Calculated properties

Formula  Space group  System  Theory  Remark  Result  expt.
cubic perovskite barium zirconium oxide  -  ε_[111] = +2.4%, uniaxial  HSE06@PBE  -  calculated smallest direct gap 5.142 eV  unstrained BaZrO3 (cubic perovskite, Pm-3m): smallest direct gap 4.86 eV (UV-visible transmittance)
ReMoSe4  P-6m2, No. 187  -  vdW-DF-cx  -  N(E) within ~0.2 eV of E_F 0.584 states/eV per atom; spin polarization around the Fermi energy 6.59 %; max. atomic spin moment m_s 0.233 Bohr magnetons  -
RbMnB3F12  Cm  -  DFT (r2SCAN)  -  net magnetic moment μ 0.29 μ_B/atom  -
ScTiLa2O6  P4/mmm, No. 123  -  DFT (PBEsol)  -  DOS(E_F) 0.441 states/eV per atom  -
Sr2HfTiO6  Pmm2  -  DFT (PBEsol)  doubtful  hole effective mass (harmonic mean over directions) 1.375 m_e  -
Sb2S3 (diantimony trisulfide)  C2/m, No. 12  -1.5% biaxial strain parallel to (001)  vdW-DF-C09  -  energy difference ΔE with respect to the unstrained lattice 2.681 meV/atom; direction-averaged in-plane stress σ_ip (positive for tension) -1.282 GPa  -
Zn2SeTe  R3m, No. 160  -  SevenNet-l3i5 (machine-learned potential)  -  softest optical mode frequency at q = 0 (negative if unstable) 45.71 cm⁻¹  -
B6N5P  R32, No. 155  -  GFN1-xTB (tight binding)  -  hole effective mass (harmonic mean over directions) 0.708 m_e; Hill-averaged shear modulus G_H 73.88 GPa; E_Hill 185.0 GPa; elastic modulus C11 763.7 GPa; elastic modulus C12 245.4 GPa  -
BeBaTe2  R-3m, No. 166  -  revPBE  doubtful: the cell is unstable against strain in DFT  incompressibility 62 GPa  -
ZnMgO2  P3m1, No. 156  +1% biaxial strain parallel to (0001)  DFT-LDA  -  calculated smallest direct gap 1.641 eV  ZnMgO2 (alloy, P63mc): band gap 4.5 eV (film)
ZnLa4As4O  P-43m, No. 215  ε_biax = +3% in the (001) plane, all other strains zero  PBEsol0  -  calculated energy band gap 1.10 eV  -
CaReSbBi  I4/mmm, No. 139  -  DFT (r2SCAN)  -  calculated energy band gap 0.00 eV  -
TaN (tantalum(III) nitride)  P-62m, No. 189  -1% biaxial strain parallel to (0001)  DFT (PBEsol)  -  cell volume per atom 11.1 Å^3/atom  unstrained TaN (P-62m): volume 11.34 Å³/atom (diffraction)
Re2SSe3  P3m1, No. 156  -  DFT (r2SCAN)  -  N(E) within ~0.2 eV of E_F 0.717 states/eV per atom  -
RbGaCuN2  P-4m2  +2% uniaxial strain along [001]  PBE+D3(BJ)+SOC  -  calculated energy band gap 0.00 eV  -
Al2CTe  R3m, No. 160  +4.5% shear deformation between [1-100] and [0001]  rev-vdW-DF2  -  softest optical mode frequency at q = 0 (negative if unstable) 108.4 cm⁻¹  -